Computed values

compound; space group; case; method; remark; enthalpy of formation [eV/atom]; experiment
monoclinic CGe5Si6; C2; -; DFT-r2SCAN; -; 0.10; -
tetragonal PtTa2; I4/mmm; -; PET-OMAD-S (machine-learned potential); -; -0.43; -
La2Ni2Ga; C2/c; -; MACE-MPA-0 (machine-learned potential); -; -0.49; -
monoclinic Bi2S4Sb4Te5; Cm; -; rVV10; -; -0.25; -
rhombohedral PdSeY2; R-3m; -; TM; doubtful: it includes the strain energy of another functional's geometry; -1.22; -
orthorhombic perovskite MgTiO3; Pnma; -; DFT-r2SCAN; -; -3.16; MgTiO3 (R-3): formation enthalpy -1570 kJ/mol (298 K, Kubaschewski's thermochemical tables)
tetragonal CdMgTe2; I-42d; -; DFT-r2SCAN; -; -0.81; -
Ga4AlPSb4; R3m; -; OFR2; doubtful: it includes the strain energy of another functional's geometry; -0.21; -
TaPd; P4/mmm; -; OFR2; doubtful: it includes the strain energy of another functional's geometry; -0.29; -
BaPbTiSnO6; Pmmm; -; GAM; -; -1.95; -
monoclinic BiCuSe3Sr; P21/m; -; DFT-PBEsol; -; -0.86; -
monoclinic AsAu2Ba2BiPt2Sb2; Pm; -; PET-OMat-S (machine-learned potential); -; -0.69; -
cubic Co2GeSi3; Pn-3m; -; DFT-r2SCAN; -; -0.29; -
tetragonal CuMg2Sc; P4mm; -; DFT-HSE06; -; -0.12; -
tetragonal Ir2La2P3Pt2; I-4m2; -; r2SCAN+SOC; doubtful: it includes the strain energy of another functional's geometry; -1.23; -
Ge2S3Te; -; ultrathin sheet; PET-OMat-S (machine-learned potential); -; -0.12; -
TaNbC2; I41/amd; -; DFT-r2SCAN; -; -0.72; -
Mg2Ga2Al3; C2/m; -; r2SCAN+D4; doubtful: it includes the strain energy of another functional's geometry; -0.06; -
Ba3Ag3AuIn2; Cm; -; PET-MAD-S 1.6 (machine-learned potential); -; -0.48; -
RhCo; I41/amd; -; DFT-r2SCAN; doubtful; 0.01; -
tetragonal MnSe4SiTl2; I-42m; -; DFT-r2SCAN; not the ground state; -0.66; -
K4Cu2SbBi; Amm2; -; DFT-r2SCAN; -; -0.36; -
La3NiIr2Zn3; P-62m; -; MS-B86bl; -; -0.50; -
orthorhombic In3Pt2Sr; Cmcm; -; DFT-HSE06; doubtful: it includes the strain energy of another functional's geometry; -0.69; -